Calculated properties

Tl2MgSnTe4 (I-42m)
functional: DFT-HSE06
computed least direct gap: 1.14 eV
density: 6.55 g/cm³
energy above competing phases: -28 meV/atom

thallium dilead pentabromide (I4/mcm)
functional: r²SCAN+rVV10
computed least direct gap: 3.36 eV

Li5NBr2 (P4/mmm)
functional: DFT-HSE06
computed least direct gap: 1.66 eV

CuGaSnSe4 (I-4)
functional: DFT-HSE06
computed least direct gap: 1.41 eV

Mg2PoTe (P-6m2)
functional: DFT-HSE06
computed least direct gap: 1.83 eV

K2NaSb (P63/mmc)
functional: HSEsol
computed least direct gap: 0.97 eV
density: 2.53 g/cm³
energy above competing phases: -15 meV/atom

MnGaSb2O6 (P1)
functional: DFT-HSE06
computed least direct gap: 2.50 eV

B3O4F (Pca21)
functional: DFT-r2SCAN
computed least direct gap: 9.48 eV

KLaO2 (P63/mmc)
functional: DFT-PBE
computed least direct gap: 3.90 eV

Mg7Zr2S11 (Immm)
functional: DFT-PBEsol
computed least direct gap: 1.96 eV

Rb3Nd2Ag3O6 (R-3)
functional: DFT-HSE06
remark: 4f levels left out
computed least direct gap: 3.77 eV

RbKGa3 (I4/mmm)
functional: DFT-HSE06
computed least direct gap: 0.72 eV

Cu2GeS3 (Cmc21)
functional: DFT-HSE06
computed least direct gap: 1.50 eV
lab value: Cu2GeS3 (Cc): band gap 1.59 eV (exciton photoluminescence)

K2BaSnTe4 (I-42m)
functional: DFT-HSE06
computed least direct gap: 1.63 eV

K2Be3S4 (C222)
functional: DFT-PBE
computed least direct gap: 3.20 eV

PaNTe (Pmmn)
functional: DFT-HSE06
computed least direct gap: 0.57 eV